Computed values

We ran GFN1-xTB (tight binding) on In2PAs [P-4m2, No. 115] and found that its lowest Γ-point phonon frequency excluding acoustic modes (imaginary reported as negative) is 33.28 cm⁻¹.
We ran r2SCAN on Co3NiGa2 [P-3m1, No. 164] and found that its cell volume per atom is 11.3 Å3/atom.
We ran PBEsol on TaNbCo4Mo2 [P-4m2, No. 115] and found that its electronic density of states near the Fermi level (within about 0.2 eV) is 1.296 states/eV per atom.
When Ta7Ru [I4/mmm, No. 139] is calculated with r²SCAN-L, the formation energy from the elements is -0.13 eV per atom.
When MgTl2HfTe4 [I-42m, No. 121] is calculated with r²SCAN50, the calculated E_gap is 3.49 eV.
When Ag4Cd2SiGeS8 [Pm, No. 6] is calculated with Hartree-Fock, the calculated E_gap is 8.74 eV.
When alpha-SrAl2O4 is calculated with HSE06, the calculated lowest direct bandgap is 6.047 eV. When SrAl2O4 (P21) is measured, the optical gap is 6.5 eV (onset of fundamental absorption in VUV spectra).
We ran MACE-MPA-0 (machine-learned potential) on InAl3PAs3 [Pmm2, No. 25] and found that its cell volume per atom is 24.0 Å3/atom.